## K2As2SnS6 (space group P-3), -0.75% uniaxial strain along [11-20]
DFT (PBE) results
mean atomic volume: 27 A^3/atom
observed: unstrained K2As2SnS6 (P-3): volume 25.59 Å³/atom (293 K, diffraction)

## Rb2PbO3 (space group Cmcm)
SevenNet-0 (machine-learned potential) results
mean atomic volume: 21 A^3/atom
observed: Rb2PbO3 (Cmc21): volume 20.34 Å³/atom (diffraction)

## TiO2 (space group C2221)
DFT (PBE) results
mean atomic volume: 25 A^3/atom
observed: TiO2 (P42/mnm): volume 10.39 Å³/atom (300 K, diffraction)

## ScGaN2 (space group P4/mmm), +1% biaxial strain in the (100) plane
DFT (PBE) results
mean atomic volume: 11 A^3/atom

## CaV9Rh (space group P63/mmc)
DFT (PBE) results
mean atomic volume: 16 A^3/atom

## 1T-SnSSe, -1.6% biaxial strain in the (0001) plane
PBE+D3 results
mean atomic volume: 24 A^3/atom

## CdHgSTe (space group P3m1), +1.6% biaxial strain in the (0001) plane
DFT (r2SCAN) results
mean atomic volume: 31 A^3/atom

## Ca2ZrMnBi4 (space group P-4m2)
PET-OMat-S (machine-learned potential) results
mean atomic volume: 29 A^3/atom

## InGa7Se4S4 (space group Cm), +2% uniaxial strain along [010]
PBE+D3(BJ) results
mean atomic volume: 24 A^3/atom

## B2 RuAl (space group Pm-3m)
DFT (PBEsol) results
mean atomic volume: 13 A^3/atom
observed: volume 13.39 Å³/atom (diffraction)

## h-BN (space group P63/mmc)
rev-vdW-DF2 results
mean atomic volume: 9 A^3/atom
observed: volume 9.04 Å³/atom (diffraction)

## RuCo4Si10 (space group C2/m)
DFT (r2SCAN) results
mean atomic volume: 13 A^3/atom

## CoAl3 (space group P4/mmm), +2.4% biaxial strain in the (001) plane
MEAM (force field) results
mean atomic volume: 14 A^3/atom

## CuMnSb (space group I-4m2), +3% uniaxial strain along [110]
DFT (PBEsol) results
mean atomic volume: 18 A^3/atom

## ZnO, -2% uniaxial strain along [11-20]
Tersoff (force field) results
mean atomic volume: 12 A^3/atom
observed: unstrained ZnO (P63mc): volume 11.90 Å³/atom (293 K, diffraction)

## InGaP2 (space group P4/mmm)
DFT (r2SCAN) results
mean atomic volume: 20 A^3/atom

## ZrNbCN (space group P4mm), -3% biaxial strain in the (001) plane
PET-OMAD-S (machine-learned potential) results
mean atomic volume: 11 A^3/atom

## In2ScAlO6 (space group P-6m2)
DFT (PBEsol) results
mean atomic volume: 12 A^3/atom

## bcc Ni
DFT (r2SCAN) results
mean atomic volume: 11 A^3/atom
observed: Ni (Fm-3m): volume 10.94 Å³/atom (293 K, diffraction)

## MnFe3 (space group P-6m2)
DFT (PBE) results
mean atomic volume: 10 A^3/atom

## W2TiVO8 (space group Pmmm), +3% biaxial strain in the (001) plane
DFT (PBE) results
remark: doubtful
mean atomic volume: 11 A^3/atom

## SrPb (space group Cmcm), -1% uniaxial strain along [100]
DFT (PBEsol) results
mean atomic volume: 35 A^3/atom
observed: unstrained SrPb (Cmcm): volume 35.66 Å³/atom (diffraction)

## Al7P3As2Sb2 (space group R3m), -1.5% biaxial strain in the (0001) plane
GFN1-xTB (tight binding) results
mean atomic volume: 22 A^3/atom

## InTe (space group P63/mmc)
rev-vdW-DF2 results
mean atomic volume: 36 A^3/atom
observed: InTe (Fm-3m): volume 29.22 Å³/atom (diffraction)

## HfNb3S4O4 (space group Cmmm)
DFT (LDA) results
mean atomic volume: 15 A^3/atom

## Ir
CHGNet 0.3.0 (machine-learned potential) results
mean atomic volume: 15 A^3/atom
observed: volume 14.15 Å³/atom (diffraction)

## W5Mo2 (space group Fmmm)
SevenNet-0 (machine-learned potential) results
mean atomic volume: 16 A^3/atom

## VGe2Sb (space group R3m), +3.6% biaxial strain in the (0001) plane
DFT (PBE) results
mean atomic volume: 21 A^3/atom

## 3C-SiC (space group F-43m), +3% uniaxial strain along [110]
DFT (PBEsol) results
mean atomic volume: 11 A^3/atom
observed: unstrained SiC (F-43m): volume 10.35 Å³/atom (diffraction)

## Sb2TiAlO6 (space group Pmm2)
DFT (PBEsol) results
mean atomic volume: 12 A^3/atom

## Zn3InGaO6 (space group R3m)
DFT (PBE) results
mean atomic volume: 12 A^3/atom

## Nb
DFT (r2SCAN) results
mean atomic volume: 18 A^3/atom
observed: volume 18.56 Å³/atom (diffraction)